{"compound": "MgRu₂Sb", "space_group": "Fm3̄m", "system": "(110) surface", "method": "learned potential, on a structure that it relaxed and DFT didn't", "adsorption energy of H by a learned potential, on a structure that it relaxed and DFT didn't [eV]": -0.94, "adsorption energy of N by a learned potential, on a structure that it relaxed and DFT didn't [eV]": -0.98, "adsorption energy of H less that of N by a learned potential, on a structure that it relaxed and DFT didn't [eV]": 0.04}
{"compound": "LaY₂Pd", "space_group": "Pnma", "method": "DFT (r2SCAN)", "largest atomic moment [μB]": 0.09, "magnetisation [T]": 0.09, "size of the spin polarisation at Fermi level [%]": 28}
{"compound": "FeAsO₄", "space_group": "I4̄", "method": "r2SCAN+U", "formation energy [eV/atom]": -1.50, "experiment": "FeAsO4 (P21/c): formation enthalpy -899 kJ/mol (298.15 K, calorimetry)"}
{"compound": "fcc Sc", "method": "DFT-PBE", "formation energy [eV/atom]": 0.05}
{"compound": "TlPb₂O₂Br₃", "space_group": "C2/m", "system": "(001) surface, a different cut", "method": "optB86b-vdW", "remark": "may be polar", "surface energy [J/m2]": 0.47}
{"compound": "AlMo₆S₈", "space_group": "P1", "method": "DFT (r2SCAN)", "density [g/cm³]": 5.20, "energy above competing phases [meV/atom]": 28, "cohesive energy [eV/atom]": 4.89, "states at Fermi level [per eV per atom]": 0.51}
{"compound": "LiLaSnSb", "space_group": "P4/nmm", "method": "r2SCAN+rVV10", "formation energy [eV/atom]": -0.90}
{"compound": "Ca₅Pt₂Sn", "space_group": "I4/mcm", "method": "DFT (r2SCAN)", "volume [Å³/atom]": 27.6}
{"compound": "Sr₂Mo₂Ni₁₂Ga₃", "space_group": "R3m", "method": "DFT (r2SCAN)", "volume [Å³/atom]": 13.8}
{"compound": "Eu₂Ir₂Br", "space_group": "P6̄m2", "method": "DFT (r2SCAN)", "elongation of the equilibrium shape": 1, "flatness of the equilibrium shape": 2.74, "share of the equilibrium shape on its main form of face [%]": 48, "mean surface energy of the equilibrium shape [J/m²]": 0.68, "formation energy of a 5 nm particle [eV per atom]": -0.942, "sphericity of the equilibrium shape": 0.80}
{"compound": "ZrBeSi", "space_group": "P63/mmc", "method": "r2SCAN+rVV10", "density [g/cm³]": 4.91, "energy above competing phases [meV/atom]": -105, "cohesive energy [eV/atom]": 5.69, "states at Fermi level [per eV per atom]": 0.12, "experiment": "density 4.95 g/cm³ (filled NiAs type, X-ray diffraction)"}
{"compound": "SmRh6As4", "space_group": "P-6m2", "system": "(20-21) surface", "method": "RPBE", "adsorption energy of N by RPBE [eV]": 0.09, "adsorption energy of O by RPBE [eV]": -0.19, "adsorption energy of N less that of O by RPBE [eV]": 0.28}